DFT results

HfTi₂GeO₈ in Pm, No. 6 / PBE / theoretical bandgap energy: 2.76 eV
HgZnSe2 in P3m1, (11-20) surface, 8.3 Å film / r²SCAN / theoretical bandgap energy: 1.56 eV
BaSrHf₂O₆ in P4/mmm, No. 123 / HSE06 / theoretical bandgap energy: 5.25 eV
Ti₅VN₆ in C2/m, No. 12, (100) face, film thickness 18.8 Å / LDA / theoretical bandgap energy: 0.00 eV
TlBiTe₂ in R-3m, No. 166 / HSE03 / theoretical bandgap energy: 0.69 eV
ScSb3SeTe5, sheet / r²SCAN / theoretical bandgap energy: 0.90 eV
In₄S₄TeSe in P1, No. 1 / HSE03 (remark: doubtful: the step to a band edge, which was taken from another method's bands, may not hold here) / theoretical bandgap energy: 0.00 eV
Ba₂ZrPbO₆ in P4/mmm, No. 123 / HSE06@PBE / theoretical bandgap energy: 1.65 eV
In2AlN3 in Cmc21 / r2SCAN+rVV10 / theoretical bandgap energy: 0.94 eV
WMoS₃Te in Pmn2₁, No. 31, two-dimensional crystal, 2 monolayers / HSE06@PBE / theoretical bandgap energy: 1.16 eV
wurtzite ZnTe, (11-20) face, film thickness 8.6 Å / HSE06@PBE / theoretical bandgap energy: 2.97 eV [expt.: ZnTe (P63mc): optical gap = 3.13 eV (nanostructure, 1.5 nm, (11-20) face, UV-Vis absorption)]
ScBiSb2Te6 in Pm, sheet, 2 layers / LDA / theoretical bandgap energy: 0.42 eV